- α-tungsten hexachloride, at 6 GPa: r²SCAN+D3(BJ) directional harmonic mean hole mass ⟨1/m_h*⟩⁻¹ 0.639 m₀
- SiCl3 (R-3), at 0.5 GPa: rev-vdW-DF2 strong-absorption onset (α = 10 μm⁻¹) 5.104 eV, reflectivity at 589 nm 9.451 %, index of refraction at 589 nm 1.888, extinction coefficient at 589 nm 0.000, index of refraction at 193 nm 2.190, extinction coefficient at 193 nm 0.456
- triclinic C9Fe3O9Te2 (P-1), at 0.5 GPa: r²SCAN+rVV10+SOC V/N 15.7 A^3/atom; vs experiment: C9Fe3O9Te2 (P-1) at ambient pressure: volume 17.23 Å³/atom (diffraction)
- rhombohedral GdAuAl4Ge2 (R-3m): PBEsol+U mean density of states in a window of roughly ±0.2 eV centred on E_F 0.211 states/eV per atom, spin polarization near the Fermi level 8.00 %, highest spin magnetic moment among all atomic sites 6.935 μ_B